Calculated properties

BaHfN2 [#129], In incorporated on the Hf sublattice, 1/8 substitution by r²SCAN+rVV10 → substitution energy 6.0 eV
iron(III) arsenate (FeAsO4) [#2], neutral Li at an interstitial site, 36 atoms/cell by DD-r²SCANH → calculated widest gap near the Fermi level 1.896 eV, calculated gap between filled and empty levels 0.733 eV, net spin moment of the cell 1 μB, largest spin moment on one atom 4.150 μB
BaPdSn [#198], (001) facet, thickness t = 10.6 Å by r2SCAN → surface energy 0.8 J/m²
WMoSe2Te2 [#25], I incorporated on the Te sublattice (next to 3 W), 1/8 substitution by HSE06+D3(BJ) (remark: doubtful: it includes the strain energy of another functional's geometry) → substitution energy 1.0 eV
LiSnS2 [R-3m], neutral Li vacancy, 28-atom cell by SG4 → density of states within about 0.4 eV of the Fermi level 0.333 states/eV per atom
FePt3Ga [#15] by HSE06 (remark: doubtful: it includes the strain energy of another functional's geometry) → formation energy -0.6 eV per atom
YSc2In3N6 [#47], As incorporated on the N sublattice (next to 4 In and 2 Sc), 1/24 substitution by r²SCAN+D3(BJ) (remark: doubtful: it includes the strain energy of another functional's geometry) → substitution energy 3.0 eV
V2GaC [#194], Li incorporated on the Ga sublattice, 1/8 substitution by r²SCAN+rVV10 → substitution energy 1.3 eV
BaCd [#221], (110) facet, thickness t = 14.7 Å by HSE06 (remark: doubtful: it includes the strain energy of another functional's geometry) → surface energy 0.4 J/m²
Mn3GaVSe8 [#160], neutral vacancy on the Se sublattice (next to 1 Ga and 3 Mn), 26 atoms/cell by r2SCAN → density of states within about 0.4 eV of the Fermi level 0.364 states/eV per atom, spin polarisation near the Fermi level 97.18 %, net spin moment of the cell 26 μB, largest spin moment on one atom 3.943 μB
tantalum(IV) telluride (TaTe2) [#187], 2D form, number of layers: 1 by r2SCAN → work function 5.0 eV
CrFeCo2 [#119], (100) facet, thickness t = 6.9 Å by MEAM (force field) → surface energy 2.1 J/m²
Mg6MnGa2 [#189], (10-10) facet, thickness t = 6.9 Å by MS1 (remark: not the ground state) → density of states within about 0.2 eV of the Fermi level 0.548 states/eV per atom, spin polarisation near the Fermi level -22.19 %, largest spin moment on one atom 4.083 μB
Ta2AuAl [#99], (110) facet, thickness t = 8.0 Å by HSEsol → density of states within about 0.2 eV of the Fermi level 0.495 states/eV per atom
ScZrZn2 [#225], neutral vacancy on the Sc sublattice, 32-atom cell, chemical potentials of the pure elements by MACE-MPA-0 (machine-learned potential) → formation energy 2.1 eV
CsRbAg2ZrTe4 [#3] by SCAN0 → calculated widest gap near the Fermi level 3.059 eV, calculated gap between filled and empty levels 3.059 eV
1T-platinum ditelluride, Sn incorporated on the Te sublattice, 1/18 substitution by r2SCAN → substitution energy -0.2 eV
HfTaAu [#129] by PBEsol → volume 18 Å³ per atom
NbRu2Al [Fm-3m], Cd substituting for Al, 1 in 8 by r2SCAN → density of states within about 0.4 eV of the Fermi level 0.237 states/eV per atom
Hf4Zr3C3N4 [Cm], P substituting for C (site 2 of 3), 1 in 9 by PBEsol → density of states within about 0.4 eV of the Fermi level 0.255 states/eV per atom
Ga4Al2P3Sb3 [#6] by B1WC → calculated widest gap near the Fermi level 0.541 eV, calculated gap between filled and empty levels 0.541 eV
Pt5Ni4 [#12], (001) facet, thickness t = 7.6 Å by mBEEF → work function 4.8 eV
scheelite-type calcium wolframate by r2SCAN → volume 13 Å³ per atom [observed: volume = 13.02 Å³/atom (298 K, diffraction)]
TlNbOF4 [#5], (100) facet, thickness t = 9.3 Å by HISS → calculated band gap 5.7 eV